ordered Ta0.5Nb0.5As0.5P0.5 in Pc, (010) plane strained biaxially by +1% by r2SCAN → average volume per atom 16.9 Å3/atom
Cu2SiS2Se in Imm2 by PET-MAD-S 1.6 (machine-learned potential) → Voigt–Reuss–Hill shear modulus 32.28 GPa, E_VRH 84.81 GPa, Voigt-Reuss-Hill Poisson ratio ν_VRH 0.314, v_L (polycrystal) 5.168 km/s, isotropic aggregate V_S 2.692 km/s, θ_D from elastic constants 338.9 K
Be2CuScTe4 in I-42m by PET-OMat-S (machine-learned potential) → enthalpy of formation -0.45 eV/atom
α-tellurium dioxide, (110) plane strained biaxially by -1% by r2SCAN → lattice parameter along the a axis 4.823 angstrom, unit cell dimension c 7.626 angstrom, density 5.976 g/cm3, mean nearest-neighbor separation 1.886 angstrom, distance from oxygen to the closest atom in its first coordination shell 1.886 angstrom, longest O bond length in the first coordination shell 2.127 angstrom [lab value: unstrained TeO2 (P41212): density 6.02 g/cm³ (298 K); unstrained TeO2 (paratellurite, tetragonal, P41212): a = 4.81, c = 7.613 Å]
ordered ZnSiSb1.5As0.5 in C2 by PBEsol → enthalpy of formation 0.01 eV/atom
RhAlI6 in C2 by LDA → average volume per atom 31.7 Å3/atom
BaMgSe2 in P4/mmm by PET-OMAD-S (machine-learned potential) (remark: doubtful: the cell and its end members may not have kept one structure) → ΔE_mix vs. Fm-3m MgSe and Fm-3m BaSe 284.5 meV per atom
V4TiC4 in I4/m by r2SCAN (remark: without LO-TO splitting) → highest optical phonon frequency at Γ 752 1/cm
AuPd2Sn in P4/mmm by PBEsol → minimum optical phonon frequency ω_min at the Γ point (imaginary modes negative) 86.79 1/cm, phonon-limited basal-plane resistivity at 300 K 32.79 uOhm cm, phonon resistivity ρ_ph parallel to c at T = 300 K 27.46 uOhm cm, electron-phonon coupling strength λ 0.654, electronic mean free path at T = 300 K 3.502 nm
La2RuPd in Amm2 by r2SCAN → DOS within ~0.2 eV of E_F 0.448 states/eV per atom, mean Fermi velocity ⟨v_F⟩ 4.048 10⁵ m/s, directionally averaged bare plasma frequency 2.940 eV, direction-averaged ρλ 25.69 10⁻¹⁶ Ω m²
ordered Fr3SI0.5Br0.5 in P-6m2 by MS-PBEl → average volume per atom 60.7 Å3/atom
potassium niobate in R-3 by TM → average volume per atom 15.1 Å3/atom [lab value: KNbO3 (P4mm): volume 12.98 Å³/atom (diffraction)]
Al2ZrO5 in Cmcm, (001) plane strained biaxially by +1% by HSE06 → calculated energy band gap 6.43 eV
SrNiGe3 in I4mm by HSE06 → calculated energy band gap 0.00 eV
VWTiRu in F-43m by HSE06 → DOS within ~0.2 eV of E_F 0.422 states/eV per atom, mean Fermi velocity ⟨v_F⟩ 5.905 10⁵ m/s
half-Heusler NbFeBi by r2SCAN → calculated minimum direct band gap 1.518 eV
Na3Ag2AuC6 in C2/m by PBEsol → B_0 45 GPa
Cu2ZnY2Se5 in Cm, lattice fixed to that of Cu2ZnIn2Se5 by r2SCAN → minimum optical phonon frequency ω_min at the Γ point (imaginary modes negative) 16.36 1/cm
LuZnGa5 in P4/mmm by r2SCAN+SOC → average volume per atom 18.3 Å3/atom
Cu2NiSn in P4/mmm by PBEsol → enthalpy of formation -0.06 eV/atom [lab value: Cu2NiSn (alloy, Fm-3m): formation enthalpy -56.39 kJ/mol (298 K, tin solution drop calorimetry)]
cadmium cyanamide in R-3m by LDA → enthalpy of formation -0.06 eV/atom
vanadium in Im-3m by revTPSS → average volume per atom 13.1 Å3/atom [lab value: volume 13.86 Å³/atom (diffraction)]
RbVOBr4 in C2 by r2SCAN → enthalpy of formation -1.62 eV/atom
Hf2SiO in P63/mmc by LDA → DOS within ~0.2 eV of E_F 0.257 states/eV per atom
BaNi2Cd in R-3m by r2SCAN+rVV10 → average volume per atom 22.5 Å3/atom
Fr3TeSe in P-6 by r2SCAN → orientationally averaged electronic relative permittivity ε_r,∞ 3.977, n_∞ (orientational average) 1.994
tetragonal hafnium oxide, under +5.4% shear between [001] and [110] by PET-MAD-S 1.6 (machine-learned potential) → E_strained − E_unstrained 1.916 meV per atom, σ_shear 1.080 GPa
Al3P2As in P3m1 by PBEsol+D3 → CBM effective mass 0.31 m0
CsMgP in P4/nmm by LDA → enthalpy of formation -0.79 eV/atom
BaSnF4 in Amm2 by r2SCAN (remark: without LO-TO splitting) → highest optical phonon frequency at Γ 351 1/cm [lab value: BaSnF4 (P4/nmm): highest zone-centre phonon 467 cm⁻¹ (powder, Raman at ambient pressure)]
rock salt zirconium nitride in Fm-3m, (110) plane strained biaxially by +1.6% by r2SCAN → electron-phonon coupling strength λ 0.890, electronic mean free path at T = 300 K 4.381 nm [lab value: unstrained ZrN (Fm-3m): electron–phonon coupling constant 0.627 (by McMillan's formula from the critical temperature)]
K2LuInO4 in P2/m by r2SCANh → calculated minimum direct band gap 3.947 eV